Simulation summary

Crystal; Symmetry; Case; Method; Remark; Result; measured
C₄GeSnTa₄; P3m1, no. 156; -; DFT (r2SCAN); -; mean atomic volume 15.9 Å^3/atom; -
FeMnNi₃Pd₃; Pmm2, no. 25; +2.4% strain applied along the [001] axis; PET-OMat-S (machine-learned potential); -; "E(ε) − E(0) 2.907 meV atom⁻¹; axial stress under uniaxial loading (tensile positive) 3.018 GPa"; -
AlCoPt₂; R3m, no. 160; -; DFT (PBEsol); -; mean atomic volume 13.6 Å^3/atom; -
AgO₃Ta; R-3c, no. 167; -; SevenNet-l3i5 (machine-learned potential); -; formation energy per atom -1.99 eV/atom; -
CuH₁₂N₂O₆Sn; P-1, no. 2; (100) biaxial strain, ε = +1.5%; r²SCAN+D3(BJ); -; mean atomic volume 7.7 Å^3/atom; unstrained CuH12N2O6Sn (P-1): volume = 7.88 Å³/atom (diffraction)
Be3Ga; P-6m2; -; DFT (r2SCAN); -; mean atomic volume 11.1 Å^3/atom; -
Ba2BiSbO6; R-3; -; DFT (r2SCAN); -; mean atomic volume 15.7 Å^3/atom; volume = 15.66 Å³/atom (diffraction)
Li₂NbO₆Os; R3, no. 146; (0001) biaxial strain, ε = -1.6%; DFT (PBE); -; "unit-cell edge length a 5.085 angstrom; c-axis length 13.90 angstrom; density 6.289 g/cm3; average nearest-neighbor distance 1.960 angstrom; minimum first-shell distance around Nb 1.959 angstrom; maximum distance from Nb to its first-shell neighbors 2.022 angstrom"; -
CaCu₂PbSe₄; P4/mmm, no. 123; -; DFT (PBEsol); doubtful: it includes the strain energy of another functional's geometry; formation energy per atom -0.52 eV/atom; -
La3AgSnS7; P63; -; MACE-MPA-0 (machine-learned potential); -; formation energy per atom -1.52 eV/atom; -
hexagonal BaSe₃V; P6₃/mmc, no. 194; non-spin-polarized; DFT (PBE); -; "unit-cell edge length a 7.079 angstrom; c-axis length 5.778 angstrom; density 5.630 g/cm3; average nearest-neighbor distance 2.720 angstrom"; BaSe3V (P63/mmc): a = 6.999, c = 5.862 Å (295 K)
GeSc2Te4; I-4m2; -; DFT (PBE); -; lowest Γ-point phonon frequency excluding acoustic modes (imaginary reported as negative) -39.15 1/cm; -
C₂HfTi; P4/mmm, no. 123; -; DFT (PBEsol); -; "density of states N(E) averaged over approximately EF ± 0.2 eV 0.151 states/eV per atom; Fermi-surface average of vF 5.316 10⁵ m/s; directionally averaged bare plasma frequency 3.512 eV; in-plane Drude plasma frequency 3.486 eV; free-carrier plasma energy in the c direction 3.564 eV; ρ × λ (directional average) 25.21 10⁻¹⁶ Ω m²"; -
NbNi₂Sc; Pm, no. 6; -; DFT (PBEsol); -; "minimum first-shell distance around Sc 2.594 angstrom; maximum distance from Sc to its first-shell neighbors 2.671 angstrom"; -
VNbN2; P3m1; at 6 GPa; WC; -; calculated electronic band gap 0.00 eV; -
CoCuHf₄; C2/m, no. 12; -0.75% strain applied along the [010] axis; DFT (PBE); -; "maximum distance from Cu to its first-shell neighbors 3.194 angstrom; average Poisson strain 0.243 %"; -
AlGaLa₂O₆; R-3, no. 148; at a pressure of 15 GPa; PET-OMAD-S (machine-learned potential); -; mean atomic volume 10.6 Å^3/atom; -
CMoNTi; P3m1, no. 156; -; DFT (r2SCAN); -; "density of states N(E) averaged over approximately EF ± 0.2 eV 0.842 states/eV per atom; Fermi-surface average of vF 2.673 10⁵ m/s"; -
RhCo; Cmmm; -; WC; -; magnetic moment per atom 1.15 μB/atom; -
AlAuO₂; P4/mmm, no. 123; -; MACE-MPA-0 (machine-learned potential); doubtful: it includes the strain energy of another functional's geometry; formation energy per atom -1.18 eV/atom; -
Be₃CdHgSe₅; Imm2, no. 44; -; PET-MAD-S 1.6 (machine-learned potential); -; formation energy per atom -0.71 eV/atom; -
CaCo₄O₈Sr; Imm2, no. 44; -; PBE+U; -; magnetic moment per atom 0.00 μB/atom; -
Mg2Co3Pt3C2; P-4m2; -; DFT (r2SCAN); -; "density of states N(E) averaged over approximately EF ± 0.2 eV 0.313 states/eV per atom; spin polarization near EF -27.31 %; maximum local spin moment 1.712 μB"; -
Fe₂MnNi₈Pd; P4mm, no. 99; -0.75% strain applied along the [001] axis; DFT (PBE); -; magnetic moment per atom 1.20 μB/atom; -
Cs2SnI6; Fm-3m; -1.5% uniaxial strain along [111]; PET-OMat-S (machine-learned potential); -; "E(ε) − E(0) 0.370 meV atom⁻¹; axial stress under uniaxial loading (tensile positive) -0.174 GPa"; -
H₄KN₂Na; Pm, no. 6; -; DFT (PBEsol); -; CBM effective mass 0.41 m0; -
body-centered cubic Nb; -; -; vdW-DF-cx; -; mean atomic volume 17.6 Å^3/atom; volume = 18.07 Å³/atom (diffraction)
Ag₄Bi; Ccce, no. 68; -; DFT (PBE); -; "density 9.657 g/cm3; average nearest-neighbor distance 2.878 angstrom; unit-cell edge length a 5.709 angstrom; unit-cell parameter b 15.39 angstrom; c-axis length 5.013 angstrom; mean Bi-site bond distance (CN = 4) 2.987 angstrom"; -
Cr₅Cu₄Ge₄; I4/m, no. 87; -; DFT (PBE); -; "unit-cell edge length a 9.732 angstrom; c-axis length 3.784 angstrom"; -
MoNbS₂Se₂; P3m1, no. 156; -; GFN1-xTB (tight binding); without LO-TO splitting; highest Γ-point phonon frequency 355 1/cm; -
orthorhombic OPb; -; optimized from the Pbcm phase; DFT (LDA); doubtful: it includes the strain energy of another functional's geometry; formation energy per atom -1.25 eV/atom; formation enthalpy = -217.3 kJ/mol (at 298 K)
GePd₂Pt₂Si₃; Pm, no. 6; -1.5% strain applied along the [010] axis; DFT (PBEsol); -; mean atomic volume 15.0 Å^3/atom; -